Formula	Symmetry	System	Method	Calculated VBM–CBM gap [eV]	observed
cesium rubidium telluride CsRbTe3	Cmc21	-	HSE	1.3	-
strontium ruthenium antimonide SrRuSb2	P4/nmm	(100) face, thickness t = 4.4 Å	v2-sregTM	0.2	-
lithium aluminum selenide	Pna21	(010) face, thickness t = 16.5 Å	HSE	4.0	bulk LiAlSe2 (Pna21): band gap 3.6 eV (powder, optical band gap)
Mg-Au-Ag compound Mg2Au2Ag	P4/mbm	-	HISS	0.0	-
In5AlAs2P2Sb2	Pm	-	HSE	0.3	-
cesium sodium chromium fluoride Cs2NaCrF6	Fm-3m	(110) face, thickness t = 6.1 Å	HSEsol	5.0	-
RuPd5GeSi2	Amm2	(110) surface, 3.5 Å film	HSE	0.0	-
InSiCN	P3m1	-	HSE	2.7	-
palladium aluminum silicide PdAl4Si	R-3m	-	vdW-DF-cx	0.0	-
MoPt2Si2Ge	-	(010) film, about 9 Å thick (on the ordered crystal's own axes)	HSE	0.0	-
MgIr2Sn2	-	(10-10) film, about 12 Å thick (on the ordered crystal's own axes), with Ru for the outermost Ir	GGA-PBEsol	0.0	-
Ru3Pt2Ni	Cm	(010) surface, 6.8 Å film	GGA-PBEsol	0.0	-
YHSe2	P21/m	-	vdW-DF2	1.8	-
strontium mercury indium antimonide SrHg2InSb	C2/m	-	HSE	0.0	-
calcium gallium silicide Ca3Ga4Si2	C2/m	(001) face, thickness t = 16.5 Å	HSE	0.0	-
V3Mo	Immm	-	r2SCAN+rVV10	0.0	-
CaAg2Zn2	I4/mmm	(100) surface, 8.2 Å film	HSE	0.0	-
Ba-Pt-Au-Al compound Ba2PtAuAl4	-	(010)-cut slab, about 8 Å thick, orientation given in the ordered crystal's axes, with indium in place of the outermost aluminum	HSE	0.0	-
Sc-Mn-Al compound ScMn2Al4	I4/mmm	-	rVV10	0.0	-
SrAuAs	I41md	-	HSE	0.0	-
ordered CdS0.8Se0.2	I-4	(100) face, thickness t = 13.9 Å	r²SCAN	1.2	-
ordered Zn0.5Cd0.5S0.25Se0.25Te0.5	P-4	-	LDA	0.7	-
La-Pd-Ag compound La3Pd2Ag	R-3c	-	HSE	0.0	-
cobalt aluminum silicide Co2AlSi	P4/mmm	-	HSE	0.0	-
ordered GaTe0.25Se0.25S0.5	Pm	-	GW (G0W0@r2SCAN)	2.1	-
Mg-Pd-Sn compound Mg2PdSn2	-	(101)-cut slab, around 9 Å in thickness, indices relative to the ordered structure's axes	HSE	0.0	-
Sc-Au-In compound Sc3AuIn2	P4/mmm	(101) face, thickness t = 12.7 Å	HSE	0.0	-
Rh-Pt-Pd compound RhPt5Pd4	P4/mmm	(101) face, thickness t = 10.9 Å	HSE	0.0	-
HfZr2Ti3Sn3	Amm2	-	BLYP	0.0	-
La-Y-Ni-Cu compound LaYNiCu	Amm2	(010) face, thickness t = 3.8 Å	HSE	0.0	-
Sc4Ir2Si	R-3m	(11-20) surface, 11.3 Å film	r²SCAN	0.0	-
ordered In0.5Al0.5Se	C2/c	(001) face, thickness t = 12.3 Å	LDA	1.0	-